Simulation summary

compound & symmetry & case & method & remark & result & measured \\
\hline
CrIr$_{3}$ & Pm$\bar{3}$m & In atom occupying a Cr lattice site (In$_{Cr}$), site fraction 1/8 & r2SCAN meta-GGA & - & lattice constant a 3.824 Å; mean dopant-site bond length (CN = 12) 2.777 Å; ΔV/V (per-atom volumes) 1.418 % & - \\
ilmenite-type MgSiO$_{3}$ & - & In atom occupying a Si lattice site (In$_{Si}$), site fraction 1/8 & r2SCAN+D3(BJ)-ATM & - & net μ$_{spin}$ per cell 1 Bohr magnetons; highest spin moment of any atom 0.091 Bohr magnetons & - \\
YScPd$_{4}$Cu$_{2}$ & Cmmm & - & BEEF-vdW & doubtful: it includes the strain energy of another functional's geometry & mixing enthalpy with respect to I4/mmm ScPd$_{2}$Cu and I4/mmm YPd$_{2}$Cu 8.541 meV per atom & - \\
SrAu$_{2}$Al$_{2}$ (100) & P4/nmm & 8.9 Å slab & r2SCAN+SOC & - & average DOS within approximately ±0.2 eV of the Fermi level 0.486 states/eV per atom & - \\
Mg$_{2}$Ga & P31c & In atom occupying a Ga lattice site (In$_{Ga}$) (site 1 of 2), site fraction 1/18 & OFR2 & - & average DOS within approximately ±0.4 eV of the Fermi level 0.329 states/eV per atom & - \\
Cu$_{2}$TeCl$_{6}$ & R$\bar{3}$ & two-dimensional crystal, 1-layer slab & HSE06+D3 & - & electron affinity 3.96 eV & - \\
ordered Sr$_{0.5}$Ca$_{0.5}$Pt$_{4}$B & P6/mmm & C atom occupying a B lattice site (C$_{B}$), 25% C substitution & HSE06 hybrid DFT & - & average DOS within approximately ±0.4 eV of the Fermi level 0.342 states/eV per atom & - \\
NaCNS (110) & Pnma & 9.6 Å slab & HSE06 hybrid DFT & - & calculated band gap 4.27 eV & - \\
Fr$_{4}$RbBr$_{5}$ (010) & Immm & 10.9 Å slab & DFT (PBEsol) & - & specific surface energy 0.08 J/m^2 & - \\
Ru$_{4}$Au$_{5}$ & I4/mmm & - & DFT (PBEsol) & - & lattice constant a 8.471 Å; c-axis length 3.869 Å; crystal density 16.62 g/cm³; ⟨d$_{NN}$⟩ 2.635 Å; average distance from Au to its 12 nearest neighbors 2.833 Å & - \\
ordered Sn$_{0.125}$Ge$_{0.4375}$Si$_{0.4375}$ & Pm & As atom occupying a Sn lattice site (As$_{Sn}$) (next to 3 Ge and 1 Si), site fraction 1/4 & SevenNet-0 (machine-learned potential) & - & substitutional energy -0.23 eV & - \\
Ga5N4As & R3m & neutral N vacancy (site 4 of 4), 30-atom cell & r2SCAN meta-GGA & - & average DOS within approximately ±0.4 eV of the Fermi level 0.171 states/eV per atom & - \\
Ba$_{3}$Ti$_{2}$PbO$_{9}$ & Amm2 & - & HSE06 hybrid DFT & - & calculated widest gap in the density of states around E$_{F}$ 1.721 eV; calculated HOMO-LUMO energy gap ΔE$_{HL}$ 1.721 eV & - \\
TaCo2Al5 & P2/m & - & EAM (force field) & - & V/N 15.1 Å³ per atom & - \\
D03 WTa$_{3}$ & - & - & DFT-LDA & - & optical constant n at 193 nm 0.918 & - \\
K$_{2}$PbHfSe$_{4}$ & P2/m & Ta atom occupying a Hf lattice site (Ta$_{Hf}$), site fraction 1/4 & DD-RSH-CAM & doubtful: the step to a band edge, which was taken from another method's bands, may not hold here & calculated widest gap in the density of states around E$_{F}$ 1.729 eV; calculated HOMO-LUMO energy gap ΔE$_{HL}$ 1.729 eV & - \\
ordered In$_{0.6}$Al$_{0.4}$P$_{0.6}$Sb$_{0.4}$ (010) & Cm & 4.2 Å slab & PBEsol+D3(BJ) & - & ionisation energy 5.23 eV & - \\
ordered Mg$_{0.125}$Zn$_{0.875}$O & I$\bar{4}$2m & neutral vacant Zn site (Va$_{Zn}$) (site 2 of 3), 32-atom supercell & r2SCAN meta-GGA & - & average outward movement of the atoms coordinating the defect site 0.229 Å; largest atomic shift in the host crystal 0.249 Å & - \\
Zr6GeBi2 & P-62m & (10-10) surface, 13.2 Å film & DFT-LDA & doubtful: it includes the strain energy of another functional's geometry & specific surface energy 1.48 J/m^2 & - \\
W$_{2}$ReMoS$_{6}$Se$_{2}$ & - & two-dimensional crystal & DFT (PBEsol) & - & ΔE$_{f}$ -0.72 eV/atom & - \\
Ca$_{2}$OsInO$_{6}$ & P2$_{1}$/c & neutral F in an interstitial position (F$_{i}$), 40-atom supercell & B3LYP & not the ground state & calculated HOMO-LUMO energy gap ΔE$_{HL}$ 1.090 eV; net μ$_{spin}$ per cell 11 Bohr magnetons; highest spin moment of any atom 1.624 Bohr magnetons & - \\
CaBi2O4 & C2/m & (001) surface, 12.2 Å film & r2SCAN meta-GGA & - & electron affinity 3.31 eV & - \\
ordered In$_{0.5}$Ga$_{0.5}$BP$_{2}$ & Amm2 & Hf atom occupying an In lattice site (Hf$_{In}$), site fraction 1/4 & HSE06 hybrid DFT & doubtful: it includes the strain energy of another functional's geometry & substitutional energy -0.18 eV & - \\
Sr$_{5}$Sn$_{2}$ & - & slab model of the (001) surface, roughly 8 Å in thickness, outermost Sn sites occupied by Pb & HSEsol & - & calculated minimum direct energy gap 0.229 eV & - \\
geikielite (MgTiO$_{3}$) & R$\bar{3}$ & - & DFT (PBEsol) & - & compression modulus 173 GPa & bulk modulus 161 GPa (single crystal, high-pressure single-crystal X-ray diffraction) \\
SrMgInAl$_{2}$ & Imm2 & neutral Mg-on-Al antisite (Mg$_{Al}$) (8-fold site), 25-atom supercell & DFT (PBEsol) & - & average DOS within approximately ±0.4 eV of the Fermi level 0.318 states/eV per atom & - \\
ScSe$_{2}$ & - & slab model of the (001) surface, roughly 10 Å in thickness, outermost Se sites occupied by Te & HSEsol & - & electron affinity 3.71 eV & - \\
ScTl$_{2}$SbTe$_{4}$ & P2/m & Pb atom occupying a Tl lattice site (Pb$_{Tl}$) (site 1 of 2), site fraction 1/8 & HSE06 hybrid DFT & doubtful: it includes the strain energy of another functional's geometry & substitutional energy 0.74 eV & - \\
CsAgBr$_{2}$ (100) & P4/nmm & 10.4 Å slab & MS-B86bl & - & specific surface energy 0.09 J/m^2 & - \\
Zr$_{3}$S$_{2}$Se$_{4}$ & C2/m & two-dimensional crystal, 1-layer slab & rVV10 & - & harmonic mean of the directional hole effective masses 0.192 mₑ & - \\
Y$_{4}$N$_{2}$STe$_{2}$ & C2/m & - & WC & - & harmonic mean of the directional hole effective masses 0.322 mₑ & - \\
ordered In$_{0.4}$Ga$_{0.6}$P (100) & I$\bar{4}$m2 & 5.9 Å slab & r2SCAN+SOC & doubtful: it includes the strain energy of another functional's geometry & specific surface energy 0.86 J/m^2 & - \\